Calculated properties

VCrIr3Mn3 (space group P-6m2) / DFT (r2SCAN) (remark: doubtful: a missing or small moment may come from starting with too little spin, or none) / electronic density of states near the Fermi level (within about 0.2 eV): 1.278 states/eV per atom
rhombohedral ordered ZnSe0.5Te0.5 (space group R3m), +3% biaxial strain in the (0001) plane / DFT (r2SCAN) / relative change in the (0001) interplanar spacing: -1.716 %
TaRuSb (space group F-43m), +3.6% uniaxial strain along [001] / DFT-LDA / mean atomic volume: 19 Å3/atom
tetragonal ordered Ge0.75Si0.25 (space group P-4m2), +3% uniaxial strain along [001], other dimensions held / GFN1-xTB (tight binding) (remark: doubtful: the gap is so narrow that the bands may be crossed or inverted) / calculated direct gap Eg,dir: 0.254 eV
orthorhombic Mg2GaPN4 (space group Pmn21) / DFT (PBEsol) / average high-frequency dielectric constant: 4.726 / polarization-averaged long-wavelength refractive index: 2.174
trigonal BiGaTeO6 (space group P312) / DFT (r2SCAN) / calculated direct gap Eg,dir: 3.003 eV [measured: band gap = 3.49 eV (298 K, UV-vis diffuse reflectance)]
rhombohedral CdYAsSe (space group R3m) / hybrid DFT (HSE06) / calculated direct gap Eg,dir: 2.324 eV / harmonic mean of the directional hole effective masses: 1.400 m0
tetragonal W2IrPt (space group P4/mmm) / DFT (PBEsol) / electrical resistivity at 300 K: 17 μΩ cm
monoclinic C2HgN2S2 (space group P21/c), on the lattice of C2HgN2Se2 / MN12-SX / calculated direct gap Eg,dir: 3.878 eV
Y2HfO5 (space group Cmcm), on the lattice of La2HfO5 / HSE06+BSE / BSE refractive index at 589 nm: 1.970
wolframite indium tantalate (space group P2/c), -0.5% biaxial strain in the (001) plane / HSE12s (remark: without LO-TO splitting) / highest optical phonon frequency at Γ: 859 1/cm [measured: unstrained InTaO4 (P2/c): highest zone-centre phonon = 829 cm⁻¹ (powder, Raman scattering)]
tetragonal Zr2Ru (space group I4/mmm) / vdW-DF-cx / (ρλ)_ab: 7.717 10⁻¹⁶ Ω m² / ρλ product along [001]: 19.17 10⁻¹⁶ Ω m²
trigonal AgSnGaF6 (space group P3) / r2SCAN+rVV10 / second-order elastic constant C33: 44.28 GPa / second-order elastic constant C44: 12.15 GPa / νH: 0.326 / longitudinal wave velocity of the polycrystalline aggregate: 3.256 km s⁻¹ / vt (polycrystal): 1.653 km s⁻¹ / Debye temperature ΘD from the average sound velocity: 234.1 K
Mg3ZnY2Si4 (space group Fmmm) / PET-MAD-S 1.6 (machine-learned potential) / formation energy per atom: -0.4 eV atom⁻¹
GdCo2IrPt2 (space group Imma) / PBEsol+U / electronic density of states near the Fermi level (within about 0.4 eV): 1.268 states/eV per atom / spin polarization near the Fermi level: -34.66 % / max. atomic spin moment ms: 6.852 μB
BaTiS3 (space group C2/m) / r2SCAN+SOC / mean atomic volume: 23 Å3/atom [measured: BaTiS3 (P63/mmc): volume = 22.92 Å³/atom (diffraction)]
orthorhombic NbRuIrCo (space group Pmmm) / hybrid DFT (HSE06) (remark: without LO-TO splitting) / highest optical phonon frequency at Γ: 228 1/cm
rhombohedral aluminum carbide, -4.5% uniaxial strain along [1-100] / optB88-vdW / strain energy: 22.11 meV per atom / uniaxial stress (tension positive): -13.59 GPa
orthorhombic Cd2AlNO2 (space group Cmc21) / DFT (r2SCAN) (remark: doubtful) / static relative permittivity: 10
rhombohedral ordered Sr0.5Ca0.5BiO3 (space group R3), -1.5% biaxial strain in the (10-10) plane / hybrid DFT (HSE06) / calculated direct gap Eg,dir: 3.696 eV / strain energy: 2.921 meV per atom / average in-plane stress (tensile positive): -2.084 GPa
orthorhombic Ba2Cu3S5 (space group Cmmm) / DFT (r2SCAN) / mean atomic volume: 24 Å3/atom
rhombohedral Mo2Si3C5 (space group R3m), -1% biaxial strain in the (0001) plane / PET-OMat-S (machine-learned potential) (remark: without LO-TO splitting) / highest optical phonon frequency at Γ: 832 1/cm
tetragonal lead scandium niobate (Pb2ScNbO6) (space group P4/mmm) / DFT (PBEsol) / lowest optical-branch frequency at the BZ center (negative for an imaginary mode): -194.8 1/cm
tetragonal ordered GaSb0.5P0.5 (space group P-4m2) / MS-PBEl / mean atomic volume: 25 Å3/atom
Li2CdPbO4 (space group I-42m) / DFT (PBEsol) / formation energy per atom: -1.4 eV atom⁻¹
monoclinic Ge2BiGaSe5 (space group Cm) / GW (G0W0@r2SCAN) / calculated direct gap Eg,dir: 1.289 eV
Cs3RbAu2P2 (space group Pm) / r2SCAN+D4+SOC / harmonic mean of the directional hole effective masses: 1.002 m0
Ag2Cu3Al3 (space group R32), on the lattice of Ag2Zn3Al3 / hybrid DFT (HSE06) / electronic density of states near the Fermi level (within about 0.2 eV): 0.324 states/eV per atom
rhombohedral GaAl6P4As3 (space group R3m) / TASK / harmonic mean of the directional hole effective masses: 0.413 m0
TaO (space group R-3m), on the lattice of VO / rev-vdW-DF2 (remark: without LO-TO splitting) / highest optical phonon frequency at Γ: 680 1/cm
rhombohedral CsYTeSe (space group R3m), on the lattice of CsAcTeSe / DFT (PBEsol) / lowest optical-branch frequency at the BZ center (negative for an imaginary mode): 37.79 1/cm / average high-frequency dielectric constant: 5.849 / polarization-averaged long-wavelength refractive index: 2.418 / birefringence (ne − no): -0.330
monoclinic ordered Sn0.5Si0.5C (space group Cm) / BEEF-vdW / formation energy per atom: 0.6 eV atom⁻¹